Calculated properties

We ran HISS on CsRbPdH4 in I-4m2 and found that its bulk modulus is 13 GPa. Experiment gives CuGa2 (P4/mmm) a volume of 15.59 Å³/atom (diffraction). When θ-CuGa2 in P4/mmm is calculated with LDA, the volume is 14.7 Å³/atom. When a (0001) film of Mg6Ir2Rh (about 8 Å thick (on the ordered crystal's own axes)) is calculated with HISS, the density of states within about 0.2 eV of the Fermi level is 0.318 states/eV per atom. When ScGaO3 (scandium gallium oxide) in R3 is calculated with r²SCAN, the lattice constant a is 5.151 Å and the lattice constant c is 14.71 Å. When Zn substituting for Cu in Ag7Cu in Fm-3m (1 in 4) is calculated with r²SCAN, the density of states within about 0.4 eV of the Fermi level is 0.261 states/eV per atom. We ran HSE on a (010)-oriented surface of Hg2Zn3Se4Te in Imm2 (8.4 Å slab) and found that its ionization potential is 5.28 eV. When TaMo3Se4S2Te2 in Cm is calculated with PET-OMAD-S (machine-learned potential) (remark: doubtful: it includes the strain energy of another functional's geometry), the formation energy is -0.69 eV/atom. We ran OFR2 on Mn2PtPd intermetallic in Pmmm (remark: not the ground state; doubtful: it includes the strain energy of another functional's geometry) and found that its formation energy is -0.33 eV/atom. We ran MACE-MPA-0 (machine-learned potential) on a (100)-oriented surface of Ga7Al3 intermetallic in C2/m (22.2 Å slab) and found that its surface energy is 0.63 J/m2. When a (11-20)-oriented surface of Ba2Pt6GaAs (barium platinum gallium arsenide) in R-3m (10.0 Å slab) is calculated with GGA-PBEsol, the surface energy is 1.02 J/m2. We ran GGA-PBEsol on the (110) surface of CdZn2O3 in I4/mmm (4.5 Å film) and found that its electron affinity is 4.66 eV. When the (100) surface of Y3GeTe2 in Immm (4.2 Å film) is calculated with HISS (remark: doubtful: it includes the strain energy of another functional's geometry), the surface energy is 0.95 J/m2. We ran PET-MAD-S 1.6 (machine-learned potential) on the (010) surface of ScZr2P in Cmcm (10.4 Å film) and found that its surface energy is 1.56 J/m2. We ran GGA-PBEsol on neutral V_Ni in La2Ni intermetallic in C2/m (30-atom host supercell) and found that its density of states within about 0.4 eV of the Fermi level is 1.221 states/eV per atom. When a (010)-oriented surface of Ba2SrWO6 (barium strontium tungsten oxide) in C2/m (6.0 Å slab) is calculated with WC, the computed band gap is 3.10 eV. We ran r²SCAN on Fe_Mn (next to 6 Al and 6 Mn) in gamma2-Mn5Al8 (1/10 substitution) and found that its substitution energy is 0.04 eV. When Au2AlGaS4 (gold aluminum gallium sulfide) in I222 is calculated with vdW-DF2, the hole mass (harmonic mean over directions) is 0.384 m_e, the shear modulus (Hill average) is 12.94 GPa, the Young's modulus (Hill average) is 32.94 GPa, the highest zone-centre vibration of the computed cell is 419.6 cm⁻¹ and the Poisson's ratio (Hill average) is 0.273. We ran N12 on Te_Ta in M-type LuTaO4 (1/4 substitution) and found that its net spin moment of the cell is 1 μB and its largest spin moment on one atom is 0.175 μB. We ran HISS+SOC on RaAs2O6 in P-31m and found that its computed smallest direct gap is 6.371 eV. When SnPt2O6 (tin platinum oxide) in C2/m is calculated with HSE06+D3, the computed band gap is 3.28 eV. When Y_Sn in Cu3Sn intermetallic in P63/mmc (1/6 substitution) is calculated with r2SCAN+SOC (remark: doubtful), the substitution energy is -0.30 eV. We ran TASK on a (010)-oriented surface of PbSnS2 (lead tin sulfide) in C2/m (16.4 Å slab) (remark: doubtful: the cells may differ in a second way, such as a distortion that only some of them made, so their differences needn't come from the stated change) and found that its ionization potential is 4.32 eV. When the (100) surface of SrAuP in I41md (4.3 Å film) is calculated with HSE, the computed band gap is 0.64 eV. When the (010) surface of Y6AsSb5 in C2/m (12.8 Å film) is calculated with r²SCAN, the work function is 4.08 eV.